DFT results

compound; space group; system; theory; remark; result; experiment
zinc telluride (ZnTe); -; (110)-oriented surface, thickness t = 6.6 Å; HSE06@PBE; -; theoretical energy band gap 2.42 eV; bulk ZnTe (F-43m): band gap = 2.26 eV (298 K)
AuCuSn2; P-6m2, No. 187; neutral antisite Cu on the Sn sublattice (Cu_{Sn}) (next to 3 Au and 3 Cu), supercell of 32 atoms; GGA-PBE; -; "average outward breathing displacement of the defect's nearest neighbours -0.087 Å; largest displacement of a host atom 0.131 Å"; -
PdNiSi; P-62m, No. 189; -; PET-OMat-S (machine-learned potential); -; volume 12.7 Å³ per atom; -
(0001)-oriented hexagonal lanthanum chloride surface; -; thickness t = 4.4 Å; HSE06 hybrid DFT; -; ionisation energy 9.20 eV; -
Al2SeS; P63mc; sheet, 1 layer; r²SCAN+D4; -; ionisation energy 6.31 eV; -
Li2CuO2; Immm; -; GGA-PBE; -; highest spin magnetic moment among all atomic sites 0.549 μ_B; ordered moment = 0.96 μB (orthorhombic Immm, for Cu, powder neutron diffraction)
BP; -; sheet; GGA-PBEsol; -; ionisation energy 5.17 eV; -
Si3CGe2; P3m1, No. 156; -; DFT-LDA; doubtful: it includes the strain energy of another functional's geometry; formation enthalpy 0.34 eV atom⁻¹; -
BiSbTe3; C2/m, No. 12; 2D slab, 1 ML; PBE+D3(BJ); -; cleavage energy 0.46 J/m2; -
CeTe3; Cmcm; sheet, 1 layer; rev-vdW-DF2; -; formation enthalpy -0.93 eV atom⁻¹; -
In2GaAl2As5; Cm; (010) surface, 8.3 Å film; HSE06@PBE; -; theoretical energy band gap 1.74 eV; -
Na2LiSn; P63/mmc, No. 194; -; GGA-PBE; -; formation enthalpy -0.17 eV atom⁻¹; -
4H-cadmium iodide; -; Se substitutional on I (Se_{I}) (site 1 of 2), 1-in-16 replacement; PBE+D3(BJ); -; "theoretical width of the largest electronic gap close to EF 1.918 eV; theoretical energy gap between occupied and unoccupied states 0.000 eV"; undoped CdI2 (P63mc): band gap = 3.47 eV (an indirect gap, at an unstated temperature, from the absorption edge)
ordered Ga0.75Al0.25P; Amm2, No. 38; -; SCAN; doubtful; conduction-band effective mass 0.48 m_0; -
(11-20)-oriented SnSi2Ge3 surface; P3m1, No. 156; 4.1-Å-thick slab passivated with hydrogen; GGA-PBEsol; -; theoretical minimum direct band gap 1.977 eV; -
Pt3S2Se4; P-3m1, No. 164; Rh substitutional on Pt (Rh_{Pt}) (next to 6 Se), 1-in-12 replacement; PBE+D3(BJ); -; substitution energy E_sub -0.40 eV; -